Calculated properties

Formula, Space group, System, experiment, Method, Remark, V/N [A^3/atom]
Rb₂SnPbAsBi, #156, ordered P3m1 structure with 50% unlike-atom pairs, -, DFT-PBEsol, -, 37.1
Sr₂AgAuBi₂, #115, -, -, PET-OMat-S (machine-learned potential), -, 31.1
Ag₂SrCaMg₂Si₂N₆, #5, -, -, DFT-PBEsol, -, 12.7
Cd₂Be₅S₇, #160, -, -, DFT-PBEsol, -, 16.8
ScAgCu₂F₈, #82, -, -, DFT-HSE06, -, 12.6
titanium dioxide (TiO₂), #92, -, TiO2 (P42/mnm): volume 10.40 Å³/atom (diffraction), rigid-ion Morse (force field), -, 23.3
PbNbO3, Pm-3m, -, -, MACE-MPA-0 (machine-learned potential), -, 14.0
ScAgV₂O₇, #5, under uniaxial strain of -1.6% in the [100] direction, -, PET-OMat-S (machine-learned potential), -, 14.3
FrK2Ag3Sb2, R-3m, -, -, PET-MAD-S 1.6 (machine-learned potential), -, 33.8
vanadium pentasulfide (V₂S₅), #11, under uniaxial strain of -0.5% in the [010] direction, -, rev-vdW-DF2, -, 19.9
Ga₂F₃, #12, under 4 GPa, -, DFT-HSE06, -, 13.7
TaMo₃Se₆Te₂, #8, -, -, r2SCAN+D3(BJ), -, 22.1
BaTiAs₂O₈, #12, -, -, DFT-PBEsol, -, 14.8
C₄H₁₀F₄GeS₂, #14, under 4.5 GPa, "C4H10F4GeS2 (P21/c) at ambient pressure: volume 10.28 Å³/atom (120 K, diffraction)", r2SCAN+D3(BJ), -, 8.5
Sc2SbTe, R-3m, -, -, DFT-r2SCAN, -, 25.6
MnRh₂Sb, #139, -, -, DFT (LDA), -, 14.5
Mn₃FeCo₂Ni₆, #25, "biaxial ε_∥ = -2%, (001) plane", -, DFT-PBEsol, -, 10.4
ScTlS₂, #166, -, -, MACE-MPA-0 (machine-learned potential), -, 23.7
PdPt₄Ni₃, #139, "biaxial ε_∥ = +1%, (110) plane", -, DFT-r2SCAN, doubtful, 13.8
Cu₁₀Au₂In₃Bi, #47, -, -, DFT-r2SCAN, -, 15.2
Rh₅Ge, #12, "biaxial ε_∥ = -1.5%, (001) plane", -, DFT-PBEsol, -, 13.4
C₄H₈N₂O₂Se, #2, under uniaxial strain of +1.5% in the [010] direction, -, rVV10, -, 9.7
molybdenum diselenide (MoSe₂), #187, under 4 GPa, -, r2SCAN+D3(BJ), -, 19.6
BiSb₃As₄S₄, #8, -, -, rev-vdW-DF2, -, 25.1
bismuth tungstate (Bi₂WO₆), #41, -, "Bi2WO6 (Pca21): volume 13.53 Å³/atom (296 K, diffraction)", DFT-r2SCAN, -, 14.0
BePb₃S₄, #215, -, -, DFT (LDA), -, 27.2
2H-tungsten ditelluride, #194, under 2 GPa, -, rev-vdW-DF2, -, 24.4
Al₂TaC₂, #44, -, -, DFT-PBEsol, -, 11.7
MoWB₄, #166, ordered R3̄m structure with 0% unlike-atom pairs, -, DFT-PBEsol, -, 9.0
NiAgSn6, P-3, -, -, DFT-r2SCAN, -, 24.1
AlSe₂, #194, -, -, r2SCAN+D3(BJ), -, 21.0
CdScPdNi, #215, -, -, DFT-PBEsol, -, 16.0